- Ra₃Mn₂S₆ (I4/mmm): r²SCAN+rVV10 volume per atom 26.6 Å3/atom
- Pd₃Bi₂Se (C2/c): r²SCAN volume per atom 20.4 Å3/atom
- Ti4RhPd (P4/mmm): r²SCAN volume per atom 15.6 Å3/atom
- ordered Mg₀.₅Cd₀.₅PuO₄ (Cmmm): r²SCAN volume per atom 13.1 Å3/atom
- PbMgNpO₆ (P3̄1c): r²SCAN volume per atom 12.8 Å3/atom
- Cu₂TiV₃(PO₄)₆ (P1): r²SCAN+U volume per atom 12.0 Å3/atom
- CaAgBi (P6̄2m): r²SCAN+rVV10 volume per atom 25.9 Å3/atom
- Ti₄RhBi₂ (I4/mcm): r²SCAN volume per atom 20.3 Å3/atom
- Hf3PdPt12 (P4/mmm): r²SCAN volume per atom 15.9 Å3/atom
- EuMnOsP₂ (I4̄m2): r²SCAN volume per atom 17.4 Å3/atom
- Ba₈Ge₂Si (C2/m): r²SCAN volume per atom 42.4 Å3/atom
- Mn6Ga3C2N (C2/m): r²SCAN volume per atom 11.7 Å3/atom
- Sr₅Ca₃Mn₇TiO₂₄ (Cm): r²SCAN+U volume per atom 10.9 Å3/atom
- BaPd₅Bi₃ (Cmcm): r²SCAN volume per atom 23.4 Å3/atom
- SrZnF₄ (I4/mcm): r²SCAN volume per atom 14.2 Å3/atom [observed: SrZnF4 (I41/a): volume 14.42 Å³/atom (diffraction)]
- CuCoV₄O₁₂ (P1): r²SCAN+U volume per atom 13.2 Å3/atom
- BaPt (Cmcm): r²SCAN volume per atom 29.6 Å3/atom [observed: BaPt (P63/mmc): volume 30.01 Å³/atom (293 K, diffraction)]
- Co₄Ga (I4/m): r²SCAN volume per atom 11.4 Å3/atom
- Ba₄LaPu₃O₁₂ (Im3̄m): r²SCAN volume per atom 17.4 Å3/atom
- Ti2CoAl3 (P63/mmc): r²SCAN volume per atom 14.7 Å3/atom
- Rb2K3AuP2 (P63/mmc): r²SCAN+rVV10 volume per atom 33.2 Å3/atom
- C₈H₃₂Mg₂N₂O₂₄ (P1̄): r²SCAN+rVV10 volume per atom 8.6 Å3/atom
- TlLa₂NiO₆ (P2₁/c): r²SCAN+U volume per atom 13.4 Å3/atom
- BaAg2Sn (R-3m): r²SCAN volume per atom 28.6 Å3/atom